DFT results

When CdHg5Se2Te4 (C2) is calculated with GGA-PBEsol, the bulk modulus B is 45 GPa. When Ti₄N (Pm-3m) is calculated with HSE06 hybrid DFT, the volume per atom is 14.2 Å^3/atom. When BaCu₂S₂ (I4₁/amd) (ε_biax = -3% in the (001) plane) is calculated with GGA-PBEsol, the energy difference ΔE with respect to the unstrained lattice is 10.49 meV atom⁻¹ and the average of the two in-plane principal stresses (tension taken as positive) is -2.510 GPa. We ran GGA-PBEsol on Ca₂Au₂AsP (P3m1) (+3.6% shear, axes [0001] and [11-20]) and found that its average nearest-neighbour interatomic distance is 2.688 Å, its min. Ca–1NN distance is 3.083 Å and its longest Ca bond length in the first coordination shell is 3.265 Å. We ran r2SCAN+D3(BJ) on Ga₄TeSeS₂ (Cm) (ε_biax = +2% in the (100) plane) and found that its volume per atom is 25.6 Å^3/atom. We ran r2SCAN meta-GGA on CaZnBr₂ (R-3m) and found that its formation energy from the elements is -1.47 eV/atom. When NiPtF₆ (R-3) (ε_biax = +0.75% in the (10-10) plane) is calculated with PBEsol+U, the largest single-site spin moment (m_max) is 1.795 Bohr magnetons. As measured, K2ZnF4 (I4/mmm) has a volume of 15.42 Å³/atom (diffraction). When K2NiF4-type potassium tetrafluorozincate is calculated with GGA-PBEsol, the volume per atom is 15.4 Å^3/atom. When TiAg₂In (F-43m) is calculated with HSE06 hybrid DFT (remark: doubtful: it includes the strain energy of another functional's geometry), the formation energy from the elements is 0.05 eV/atom. When TiGaN₂ (P4/mmm) is calculated with r2SCAN meta-GGA, the mass density is 6.228 g/cm^3, the average nearest-neighbour interatomic distance is 2.105 Å, the mean interatomic distance between gallium and its 6 nearest neighbouring atoms is 2.133 Å and the mean interatomic distance between titanium and its 6 nearest neighbouring atoms is 2.133 Å. We ran MACE-MPA-0 (machine-learned potential) on MgIr4Zn2Ga (P4/mmm) and found that its elastic constant C44 is 107.8 GPa, its Voigt-Reuss-Hill Poisson ratio ν_VRH is 0.300, its polycrystalline longitudinal sound velocity is 4.625 km/s, its polycrystalline transverse sound velocity is 2.471 km/s and its θD from elastic constants is 339.2 K. Experiment gives TiIr (P4/mmm) a = 2.948, c = 3.499 Å (diffraction). When L10 TiIr is calculated with r2SCAN meta-GGA, the mass density is 13.36 g/cm^3, the average nearest-neighbour interatomic distance is 2.703 Å, the cell parameter a is 2.933 Å, the unit-cell parameter c is 3.469 Å and the average Ir-site bond length (12 nearest neighbors) is 2.780 Å. We ran PET-OMAD-S (machine-learned potential) on ordered Hg₀.₈Zn₀.₂S (I-4m2) and found that its lowest zone-centre optic mode frequency (negative when imaginary) is 15.32 1/cm. When Hf₂Si₃C₄Ge (R3m) (pressure: 6 GPa) is calculated with r2SCAN meta-GGA (remark: without LO-TO splitting), the highest-frequency Γ mode without LO–TO splitting is 849 1/cm. When Mg₂Ti₂Zr (I4/mmm) is calculated with HSE06 hybrid DFT, the calculated band gap is 0.00 eV. We ran HSE06 hybrid DFT on NbVN2 (Pmm2) (1 + 1 superlattice) and found that its θD from elastic constants is 911.0 K. We ran HSE06 hybrid DFT on MgHg₂Se₂Te (Cmc2₁) and found that its calculated band gap is 0.43 eV. We ran r2SCAN meta-GGA on In2Ga5N7 (R3m) and found that its calculated minimum direct band gap is 0.587 eV. When Ta2W2Al (I4/mmm) is calculated with GGA-PBEsol (remark: without LO-TO splitting), the highest-frequency Γ mode without LO–TO splitting is 318 1/cm. When ordered Sc₀.₂₅Al₀.₇₅N (R3m) is calculated with PBE0-1/3, the calculated minimum direct band gap is 5.870 eV. Experimentally, ScNbO4 (P2/c) has an optical gap of 4.8 eV (from a fit with excitons, not a Tauc plot, at room temperature, by diffuse reflectance, on a powder). We ran r2SCAN meta-GGA on wolframite-type scandium niobate (at the lattice parameters of InNbO₄) and found that its calculated band gap is 3.88 eV. When CaAgGaAl₂ (I4mm) is calculated with PET-OMat-S (machine-learned potential), the VRH shear modulus G is 33.44 GPa, the aggregate Young's modulus Y (VRH) is 85.36 GPa, the elastic constant C11 is 91.87 GPa, the elastic constant C12 is 38.48 GPa, the elastic constant C13 is 50.60 GPa and the elastic constant C33 is 119.1 GPa. We ran GGA-PBEsol on NaAgC2 (P4/mmm) and found that its calculated band gap is 0.87 eV. When ordered Nb₂Te₀.₂₅Se₀.₇₅ (I4mm) is calculated with HISS (remark: doubtful: it includes the strain energy of another functional's geometry), the mixing energy relative to Nb₂Se and Nb₂Te in the P4/nmm structure is 0.974 meV atom⁻¹. We ran r2SCAN+D3(BJ)-ATM on RbKNb2O6 (R3m) and found that its average electron effective mass is 0.88 m0. When RbK3Na4S4 (I4mm) is calculated with MS0, the volume per atom is 26.1 Å^3/atom. In the lab, unstrained Bi2Te2S (R-3m) shows a band gap of 0.22 eV (polycrystal, from the Seebeck coefficient against temperature). When tetradymite (Bi2Te2S) (R-3m) (+3.38% shear strain between [1-100] and [0001]) is calculated with HSE06 hybrid DFT, the calculated band gap is 0.73 eV. We ran HSE06 hybrid DFT on manganese diantimonide (Pnnm) (remark: doubtful: it relaxed to a cell whose proportions differ from the given one's by over 8%) and found that its lowest zone-centre optic mode frequency (negative when imaginary) is 35.69 1/cm. We ran r2SCAN meta-GGA on InFeB2O6 (R-3) (-1% uniaxial strain along [11-20]) (remark: not the ground state) and found that its magnetization M is 0.50 μB/atom. When Nb2WMo4 (R3m) is calculated with r2SCAN meta-GGA, the electronic DOS in a window of about ±0.2 eV centered on the Fermi energy is 0.454 states/eV per atom. We ran DFT-LDA on In2TlAl2Sb5 (Imm2) (at 6 GPa) (remark: without LO-TO splitting) and found that its highest-frequency Γ mode without LO–TO splitting is 353 1/cm. When BeZn3Te2S2 (C2) is calculated with PBEsol+D3, the mh* (harmonic average over directions) is 0.323 m0.